First-principles data

With PET-OMat-S (machine-learned potential), we obtain for Na (Im-3m, no. 229) a volume of 37 Å³/atom. As measured, it has a volume of 37.98 Å³/atom (78 K, diffraction). With SevenNet-l3i5 (machine-learned potential), we obtain for AlGa2N3 (Cc) a volume of 11 Å³/atom. Calculations on AlBNSb (P-6m2) with PET-MAD-S 1.6+D3(BJ) (machine-learned potential) yield a volume of 20 Å³/atom. With DFT-PBE, we obtain for Cu2MnHfS4 (I-42m, no. 121) (remark: not the ground state) a volume of 21 Å³/atom. With DFT (LDA), we obtain for AlCu (Pm-3m, no. 221) a volume of 13 Å³/atom. Experimentally, AlCu (C2/m) has a volume of 14.03 Å³/atom (diffraction). Calculations on GeZrSi2O8 (I-4, no. 82) with MACE-MPA-0 (machine-learned potential) yield a volume of 10 Å³/atom. With DFT-PBEsol, we obtain for ordered In0.75Ga0.25As0.25P0.75 (Pmm2, no. 25) a volume of 25 Å³/atom. With PET-OMat-S (machine-learned potential), we obtain for TiTaW2Co12 (Amm2) a volume of 12 Å³/atom. Calculations on Sr2GaTaO6 (I4/m, no. 87) (uniaxial strain ∥ [001]: -2%) with DFT-PBE yield a volume of 13 Å³/atom. Experimentally, unstrained Sr2GaTaO6 (I4/m) has a volume of 12.27 Å³/atom (298 K, diffraction). Calculations on ZnSiN2 (R3m, no. 160) (uniaxial strain ∥ [11-20]: -2.25%) with PET-OMAD-S (machine-learned potential) yield a volume of 10 Å³/atom. With DFT-PBEsol, we obtain for MgGa2GeN4 (I-4, no. 82) (-1.5% isotropic strain within the (110) plane) a volume of 11 Å³/atom. With PBE+D3, we obtain for Sb2Se3 (Pnma) (+1.5% uniaxial strain along [010]) a volume of 28 Å³/atom. Measurements on unstrained Sb2Se3 (Pnma) find a volume of 27.09 Å³/atom (diffraction).